crystal; symmetry; case; measured; functional; remark; result
orthorhombic F₈MgZn₃; Immm; -; -; HSE06@PBE; -; computed band gap 6.64 eV
tetragonal AlCu; P4/mmm; (110) slab, 5.9 Å thick film; -; DFT-PBE; doubtful: it includes the strain energy of another functional's geometry; surface energy 1.07 J/m2
γ-CuTi-type AgTi; -; (100) slab, 8.6 Å thick film; -; RPBE; -; work function 3.10 eV
monoclinic In₄S₅Se; C2; neutral Se on the S site (site 3 of 3), pure-element reservoirs, 40-atom supercell; -; DFT-r2SCAN; -; formation energy 0.26 eV
tetragonal CuPtZr₂; P4/mmm; -; -; DFT-PBEsol; -; volume 17.5 Å³/atom
monoclinic Si₄TaTi; C2/m; (100) slab, 13.6 Å thick film; -; DFT-PBEsol; -; surface energy 1.72 J/m2
tetragonal C₂GeSi₃; I-4m2; (100) slab, 9.8 Å thick film; -; DFT-PBEsol; -; density of states within about 0.2 eV of the Fermi level 0.131 states/eV per atom
FeSe; P4/nmm; sheet, 2 layers; -; DFT-PBE; doubtful; density of states within about 0.2 eV of the Fermi level 0.740 states/eV per atom
AlAs; -; (110) slab, approximately 14 Å thick; -; DFT-r2SCAN; -; "lattice constant a 4.019 Å; lattice constant b 5.683 Å; mean distance to the nearest neighbour 2.443 Å; height between the outermost atoms 12.48 Å"
MnTe2; Pa-3; (001) surface, 12.8 Å film; -; DFT-PBE; -; computed band gap 0.00 eV
Sn5GeC6; P31m; -; -; DFT-PBEsol; -; mean electron effective mass 0.13 m_e
orthorhombic GeSi; Ama2; neutral Ge vacancy (next to 3 Ge and 1 Si), 32-atom simulation cell, Ge-rich chemical potentials; -; DFT-PBEsol; doubtful; formation energy 2.44 eV
PbGe; F-43m; (110) surface, 9.1 Å film; -; DFT-PBEsol; -; work function 4.25 eV
rhombohedral C₃Ge₄Si₇; R3m; -; -; DFT-PBEsol; -; formation energy 0.39 eV/atom
hexagonal Mn₃Sn; P6₃/mmc; -; -; DFT-PBEsol; -; volume 13.2 Å³/atom
monoclinic Li₃PS₃Se; Cm; -; -; DFT (LDA); -; "lattice constant a 7.855 Å; lattice constant b 7.850 Å; lattice constant c 6.265 Å"
monoclinic Cd₃Se₂Te₂Zn; Cm; -; -; Stillinger-Weber (force field); -; lowest optical phonon at the zone centre (negative if imaginary) 59.62 cm⁻¹
B1 NSc; -; -; a = 4.496 Å (NaCl type, 298 K); DFT-PBEsol; -; lattice constant a 4.472 Å
Ni6AuCu2Sn3; P-3m1; -; -; DFT-PBEsol; -; formation energy -0.15 eV/atom
trigonal Si₅Sn; P3m1; substitutional Ga on the Si site (site 2 of 5), doped with 5% gallium; -; DFT-r2SCAN; -; "lattice constant a 3.966 Å; lattice constant c 9.860 Å; mean distance from the doped site to its 4 nearest neighbours 2.416 Å; change in volume per atom 0.274 %"
SiC3; P-4m2; -; -; PET-OMat-S (machine-learned potential); doubtful: the cell and its end members may not have kept one structure; energy of mixing from Si and C in the Fd-3m structure 419.1 meV/atom
monoclinic Al₆As₂P₃Sb; C2; (100) slab, 12.0 Å thick film; -; DFT-PBEsol; -; surface energy 0.86 J/m2
Ge3Si; Imm2; (010) surface, 13.1 Å film, hydrogen-capped; -; HSE06@PBE; -; computed band gap 1.04 eV
LaRu2P2; I4/mmm; (101) surface, 3.8 Å film; -; DFT-r2SCAN; -; work function 4.38 eV
otavite (CCdO₃); -; -; volume = 11.39 Å³/atom (diffraction); DFT-r2SCAN; -; volume 11.6 Å³/atom
hexagonal GaN₅Sr₆; P6₃/mcm; -; a = 6.667, c = 13 Å (173 K, diffraction); DFT-PBEsol; -; "lattice constant a 6.630 Å; lattice constant c 12.90 Å"
MgCdZn2O4; Amm2; -; -; DFT-r2SCAN; -; "longitudinal speed of sound in a polycrystal 5.511 km/s; transverse speed of sound in a polycrystal 2.361 km/s; elastic Debye temperature 334.3 K"
TaNbC2; P-6m2; -; -; DFT-r2SCAN; -; formation energy -0.59 eV/atom
trigonal BaCd₂P₂; P-3m1; -; -; SevenNet-0 (machine-learned potential); -; volume 26.3 Å³/atom
monoclinic O₂Zr; P2₁/c; (100) slab, 10.1 Å thick film; bulk O2Zr (monoclinic, P21/c): smallest direct gap = 5.3 eV (electron energy loss spectroscopy); DFT-PBE; -; computed smallest direct gap 3.534 eV
tetragonal HfO₂; P4₂/nmc; -; HfO2 (P21/c): volume = 11.53 Å³/atom (diffraction); PET-OMAD-S+D3(BJ) (machine-learned potential); -; volume 10.7 Å³/atom
Ga2NP; P3m1; (11-20) surface, 7.1 Å film; -; DFT-PBE; -; ionization energy 5.35 eV